DFT results

Bi1 Br6 Cs1 Sr1 (P312) was studied in optPBE-vdW, where its average volume per atom equals 43.9 Å^3/atom.

Ba4 Se3 Te1 (I4/mmm) (ε_[110] = +0.5%, uniaxial) was studied in WC, where its average volume per atom equals 37.2 Å^3/atom.

Within LDA, KMnSe2 (I-4m2) is found to have an average volume per atom of 23.8 Å^3/atom.

Ge1 O4 Sn3 (R3) was studied in PBEsol, where its average volume per atom equals 16.8 Å^3/atom.

Within PET-OMat-S (machine-learned potential), Mg2 Mn2 Se1 Te3 (P-4m2) (remark: not the ground state) is found to have an average volume per atom of 31.6 Å^3/atom.

Ca1 O2 Zn1 (Cmcm) was studied in SevenNet-l3i5+D3(BJ) (machine-learned potential), where its average volume per atom equals 12.5 Å^3/atom.

Hf2TiSe3S3 (P1) (at 3 GPa) was studied in LDA, where its average volume per atom equals 19.9 Å^3/atom.

Hf1 S1 Se5 Ti1 Zr1 (P1) was studied in HSE06+D3(BJ), where its average volume per atom equals 22.3 Å^3/atom.

Au2 Ga1 La1 Ti1 (I-4m2) was studied in PBEsol, where its average volume per atom equals 20.7 Å^3/atom.

C1 Ge1 Pt2 Ti2 (R3m) was studied in rSCAN, where its average volume per atom equals 16.0 Å^3/atom.

Within r2SCAN, O2 W1 (P21/c) is found to have an average volume per atom of 9.9 Å^3/atom. In the lab, it shows a volume of 11.09 Å³/atom (diffraction).

Within r2SCAN, D019 Ni3In (ε_[1-100] = -2.4%, uniaxial) is found to have an average volume per atom of 12.6 Å^3/atom.

Within r2SCAN, Mg1 S2 Zn1 (Pmc21) is found to have an average volume per atom of 21.1 Å^3/atom.

Within WC, N5 Nb4 Ta1 (P-6m2) is found to have an average volume per atom of 10.7 Å^3/atom.

Si2 Ta2 Ti1 Zr1 (P4mm) was studied in HSE06, where its average volume per atom equals 17.3 Å^3/atom.

Be4 O1 Se3 (P-43m) (ε_[110] = +1%, uniaxial) was studied in PET-OMat-S (machine-learned potential), where its average volume per atom equals 14.4 Å^3/atom.

Within PBEsol, Cd1 Hg1 Te4 Zn2 (R3m) is found to have an average volume per atom of 31.1 Å^3/atom.

zinc-blende CdTe (F-43m) was studied in r2SCAN+rVV10, where its average volume per atom equals 34.7 Å^3/atom. Experimentally, it has a volume of 34.01 Å³/atom (diffraction).

Within SevenNet-l3i5 (machine-learned potential), TiIrCoAl (F-43m) (at 4 GPa) is found to have an average volume per atom of 13.4 Å^3/atom.

K2NaIrH6 (Fm-3m) (-0.8% biaxial strain in the (110) plane) was studied in LDA, where its average volume per atom equals 12.0 Å^3/atom.

cubic Ti2C was studied in r2SCAN, where its average volume per atom equals 13.3 Å^3/atom.

Al2 O8 Si2 Sr1 (P-3) was studied in r2SCAN, where its average volume per atom equals 13.7 Å^3/atom.

Au1 Cl4 K5 (C2/m) was studied in r2SCAN, where its average volume per atom equals 32.3 Å^3/atom.

As2 Ba1 Be1 Sr1 (Cmc21) was studied in PET-OMat-S (machine-learned potential), where its average volume per atom equals 29.3 Å^3/atom.

Within r2SCAN, Sc2 Se1 Si1 (P4/mmm) is found to have an average volume per atom of 20.4 Å^3/atom.

Within rVV10, HfZrBr8 (P2) is found to have an average volume per atom of 32.1 Å^3/atom.

Within HISS, Ge1 K2 Se1 Te1 (P21/m) is found to have an average volume per atom of 36.5 Å^3/atom.

Within SevenNet-0 (machine-learned potential), Cd2 Cu1 In1 S4 (I-42m) is found to have an average volume per atom of 24.0 Å^3/atom.

Within LDA, C5 Hf2 Si3 (I-4m2) is found to have an average volume per atom of 12.1 Å^3/atom.

Zn5S3Te2 (C2) was studied in r2SCAN, where its average volume per atom equals 22.8 Å^3/atom.

Within HSE06, Au6 Nb2 Ta1 (R-3m) is found to have an average volume per atom of 17.1 Å^3/atom.

Within r2SCAN+D3(BJ), Mg1 O3 Sn1 (P21/m) ((001) in-plane biaxial strain of +3%) is found to have an average volume per atom of 14.1 Å^3/atom.